{"compound": "CuZnBS₃", "space_group": "Cc", "method": "HSEsol", "cell volume per atom [A^3/atom]": 16}
{"compound": "Sr2Mn2CuSb4", "space_group": "P4mm", "method": "DFT-r2SCAN", "net spin moment [μB/atom]": 0.0}
{"compound": "CsBa₂IO₆", "space_group": "P4/nmm", "method": "DFT-PBE", "mass density [g/cm^3]": 5.82, "signed distance to the hull of all other phases (positive above) [meV atom⁻¹]": -33, "crystal binding energy relative to isolated atoms [eV/atom]": 4.16}
{"compound": "Sr₂MgIr₃", "space_group": "P6₃/mmc", "method": "DFT-r2SCAN", "net spin moment [μB/atom]": 0.0}
{"compound": "Na₂CaPaF₉", "space_group": "P4/mmm", "method": "DFT-r2SCAN", "net spin moment [μB/atom]": 0.0}
{"compound": "chromium monoxide", "space_group": "P4₂/m", "method": "r2SCAN+U", "magnetic energy difference ΔE = E_other − EFM (lowest-energy other order) [meV per magnetic atom]": -229.4}
{"compound": "Ca₂GdSiBr₃", "space_group": "P4/mmm", "method": "DFT-r2SCAN", "mass density [g/cm^3]": 4.06, "crystal binding energy relative to isolated atoms [eV/atom]": 4.03, "total DOS at the Fermi energy [per eV per atom]": 0.032}
{"compound": "ordered Hg₀.₂₅Cd₀.₇₅", "space_group": "R-3m", "method": "DFT-r2SCAN", "mass density [g/cm^3]": 9.82, "crystal binding energy relative to isolated atoms [eV/atom]": 0.89, "total DOS at the Fermi energy [per eV per atom]": 0.33}
{"compound": "Na₃GdCl₆", "space_group": "R-3", "method": "DFT-PBE", "net spin moment [μB/atom]": 0.7}
{"compound": "Fe4(OH)3Cl5", "space_group": "P1", "method": "DFT-r2SCAN", "maximum local magnetic moment [Bohr magnetons]": 3.39, "net magnetization [T]": 0.00, "magnetic energy difference ΔE = E_other − EFM (lowest-energy other order) [meV per magnetic atom]": -2}
{"compound": "CsGeIO₆", "space_group": "P312", "method": "r2SCAN+rVV10", "modulus of elasticity in shear [GPa]": 30, "tensile modulus [GPa]": 78}
{"compound": "PrSbTe", "space_group": "P4/nmm", "method": "DFT-r2SCAN", "heat of formation [eV/atom]": -1.4}
{"compound": "ferrous titanate", "space_group": "P-1", "method": "r2SCAN+U+rVV10", "mass density [g/cm^3]": 4.79, "signed distance to the hull of all other phases (positive above) [meV atom⁻¹]": -27, "experiment": "FeTiO3 (ilmenite, R-3): density 4.75 g/cm³ (specific gravity of mineral)"}
{"compound": "Ba₃Ac₂Sb₂Se₃", "space_group": "R3m", "system": "compare: mixture", "method": "RPBE against the same mixture", "RPBE reaction energy for formation from the competing phases [meV atom⁻¹]": 40}
{"compound": "Rb2La2Ti3O10", "space_group": "I4/mmm", "method": "r2SCAN+rVV10", "mass density [g/cm^3]": 5.45, "signed distance to the hull of all other phases (positive above) [meV atom⁻¹]": -25, "crystal binding energy relative to isolated atoms [eV/atom]": 6.50}
{"compound": "Sr₂ZnP₂", "space_group": "Cmc2₁", "method": "LAK", "cell volume per atom [A^3/atom]": 27}
{"compound": "BeCO3", "space_group": "Ama2", "method": "r2SCAN0", "net spin moment [μB/atom]": 0.0}
{"compound": "MnRhH₂", "space_group": "R-3m", "method": "DFT-r2SCAN", "theoretical Eg [eV]": 0.0}
{"compound": "LiZr₂Tc", "space_group": "Fm-3m", "method": "DFT-PBEsol", "logarithmic average phonon frequency ω_log [meV]": 14.7, "intrinsic London penetration depth [nm]": 45, "superconducting coherence length in the clean limit [nm]": 142, "relative width of the superconducting gap distribution on the Fermi surface [%]": 23, "λ⟨ω²⟩ [meV²]": 231}
{"compound": "Ti2VB4C", "space_group": "P3m1", "method": "DFT-r2SCAN", "net spin moment [μB/atom]": 0.0}
{"compound": "ordered In₀.₅Al₀.₅N", "space_group": "I-42d", "method": "PBE-1/2", "direct–fundamental gap difference E_dir − Eg from PBE-based DFT-1/2 [eV]": 0.00}
{"compound": "Li₃Lu₃Te₂O₁₂", "space_group": "R3", "method": "DFT-HSE06", "theoretical Eg [eV]": 5.1}
{"compound": "ordered CsIn₀.₅Ga₀.₅Br₃", "space_group": "Fm-3m", "method": "DFT-HSE06", "theoretical smallest direct gap [eV]": 1.56}
{"compound": "phosphonitrile chloride", "space_group": "Pna2₁", "method": "DFT-HSE06", "theoretical smallest direct gap [eV]": 5.69}
{"compound": "BeHPO₄·5H₂O", "space_group": "P1", "method": "r2SCAN+rVV10", "heat of formation [eV/atom]": -1.5}
{"compound": "YAuSn", "space_group": "P6₃mc", "method": "DFT-PBE", "mass density [g/cm^3]": 9.37, "signed distance to the hull of all other phases (positive above) [meV atom⁻¹]": 35, "crystal binding energy relative to isolated atoms [eV/atom]": 4.31, "total DOS at the Fermi energy [per eV per atom]": 0.15}
{"compound": "YMoB3", "space_group": "Cmcm", "method": "DFT-PBE", "heat of formation [eV/atom]": -0.5}
{"compound": "LiFeF4", "space_group": "P2/c", "method": "r2SCAN+U", "mass density [g/cm^3]": 3.60, "signed distance to the hull of all other phases (positive above) [meV atom⁻¹]": 2}
{"compound": "S₂O₇I₃Cl₃", "space_group": "P1", "method": "r2SCAN+D4", "mass density [g/cm^3]": 3.22}
{"compound": "sulphur tetrafluoride", "space_group": "Fdd2", "method": "r2SCAN+D4", "mass density [g/cm^3]": 2.36, "signed distance to the hull of all other phases (positive above) [meV atom⁻¹]": 62}
{"compound": "mercury dichloride", "space_group": "P-3m1", "method": "rev-vdW-DF2", "heat of formation [eV/atom]": -0.7, "experiment": "HgCl2 (Pnma): formation enthalpy -224 kJ/mol (298 K)"}
{"compound": "LaB3O6", "space_group": "P21", "method": "DFT-PBE", "cell volume per atom [A^3/atom]": 9, "experiment": "LaB3O6 (C2/c): volume 10.53 Å³/atom (diffraction)"}